compound  space group  case  theory  remark  result  observed
scandium iodide  -  lutetium incorporated on the scandium sublattice in a sheet, 1 in every 8 substituted  N12-SX  -  calculated largest energy gap near the Fermi level 3.295 eV; calculated occupied-unoccupied gap 3.295 eV  -
Na2Ga2O2SSe  No. 6  lithium incorporated on the sodium sublattice (4-fold site), 1 in every 8 substituted  HISS  -  calculated largest energy gap near the Fermi level 4.143 eV; calculated occupied-unoccupied gap 4.143 eV  -
CsGaS3  P21/c  Sn substituting for Ga, 1 in 8  GW (G₀W₀@r2SCAN)  doubtful  calculated largest energy gap near the Fermi level 1.824 eV  undoped CsGaS3 (P21/c): band gap 2.78 eV (powder, optical absorption edge)
mercury tungstate  No. 15  zinc incorporated on the mercury sublattice, 1 in every 4 substituted  r2SCAN  -  calculated largest energy gap near the Fermi level 2.813 eV; calculated occupied-unoccupied gap 2.813 eV  -
Cd3HgS3Se  No. 38  tellurium incorporated on the selenium sublattice, 1 in every 4 substituted  HSE06  -  calculated largest energy gap near the Fermi level 1.145 eV; calculated occupied-unoccupied gap 1.145 eV  -
ZnTe  F-43m  Zr substituting for Zn, 1 in 16  BEEF-vdW  doubtful: the moment doesn't fit the electron count, so bands are partly filled on this k-mesh  calculated largest energy gap near the Fermi level 1.104 eV; calculated occupied-unoccupied gap 0.000 eV  undoped ZnTe (F-43m): band gap 2.26 eV (bulk)
BeCd2SeTe2  I-4m2  -  HSE06  -  calculated largest energy gap near the Fermi level 1.790 eV; calculated occupied-unoccupied gap 1.790 eV  -
CdZn3S2Se2  No. 115  nitrogen incorporated on the sulfur sublattice, 1 in every 8 substituted  HSE06  -  calculated largest energy gap near the Fermi level 2.089 eV; calculated occupied-unoccupied gap 0.000 eV  -
Hf4SnSe9Te  No. 8  -  r2SCANh  doubtful  calculated largest energy gap near the Fermi level 0.615 eV; calculated occupied-unoccupied gap 0.615 eV  -
Ba2LaTaO6  No. 148  chromium incorporated on the tantalum sublattice, 1 in every 4 substituted  DSH  doubtful  calculated largest energy gap near the Fermi level 2.906 eV  -
La3MnAlS7  P63  -  r2SCAN0  not the ground state  calculated largest energy gap near the Fermi level 3.819 eV; calculated occupied-unoccupied gap 3.819 eV; largest atomic spin magnetic moment 4.559 μB  -
NbVCo2Ge2  No. 6  nickel incorporated on the cobalt sublattice (site 1 of 8), 1 in every 16 substituted  r2SCAN  -  calculated largest energy gap near the Fermi level 0.948 eV; calculated occupied-unoccupied gap 0.000 eV  -
Ca6HfS8  Fm-3m  neutral S vacancy (6-fold site), 30-atom cell  r2SCAN0  -  calculated largest energy gap near the Fermi level 2.371 eV; calculated occupied-unoccupied gap 1.573 eV  -
CdZn5SeTe5  P3m1  Sb substituting for Se, 1 in 4  r2SCAN  doubtful: the moment doesn't fit the electron count, so bands are partly filled on this k-mesh  calculated largest energy gap near the Fermi level 1.212 eV; calculated occupied-unoccupied gap 0.000 eV  -
Hf2ZrSe6  -  neutral selenium vacancy (next to 2 Hf and 1 Zr) in a sheet, cell size N_atoms = 27  LDA  -  calculated largest energy gap near the Fermi level 0.946 eV; calculated occupied-unoccupied gap 0.000 eV  -
monoclinic lanthanum tantalate  -  carbon incorporated on the oxygen sublattice (site 4 of 4), 1 in every 16 substituted  PBE0  -  calculated largest energy gap near the Fermi level 3.097 eV; calculated occupied-unoccupied gap 3.097 eV; net μ_spin per cell 2 μB; largest atomic spin magnetic moment 0.737 μB  -
Pb7SSe5Te  Cm  neutral Se vacancy (site 1 of 5), 42-atom cell  HSE06  -  calculated largest energy gap near the Fermi level 0.664 eV; calculated occupied-unoccupied gap 0.664 eV  -
CaLaFeSnO6  No. 7  -  PBEsol  not the ground state; doubtful  calculated largest energy gap near the Fermi level 0.557 eV  -
GaAl5As4Sb2  P2  Se substituting for As (site 3 of 3), 25% Se  HSE06  -  calculated largest energy gap near the Fermi level 1.131 eV; calculated occupied-unoccupied gap 0.000 eV  -
8H-zinc sulphide  No. 186  mercury incorporated on the zinc sublattice (site 2 of 4), doped with 12.5% mercury  HISS  -  calculated largest energy gap near the Fermi level 2.541 eV; calculated occupied-unoccupied gap 2.541 eV  undoped ZnS (8H, P63mc): band gap 3.83 eV
Ti2PtNiGe2  P-4m2  -  evGW0@PBEsol  -  calculated largest energy gap near the Fermi level 0.413 eV; calculated occupied-unoccupied gap 0.413 eV  -
palladium sulfate  No. 15  arsenic incorporated on the oxygen sublattice (site 2 of 2), 1 in every 32 substituted  DD-RSH-CAM  -  calculated largest energy gap near the Fermi level 3.543 eV; calculated occupied-unoccupied gap 3.543 eV; net μ_spin per cell 1 μB; largest atomic spin magnetic moment 0.466 μB  -
Ag2SnSSe2  No. 8  -  HSE06  -  calculated largest energy gap near the Fermi level 0.850 eV; calculated occupied-unoccupied gap 0.850 eV  -
MgZn6S7  R3m  -  PBE0-1/3  -  calculated largest energy gap near the Fermi level 4.784 eV; calculated occupied-unoccupied gap 4.784 eV  -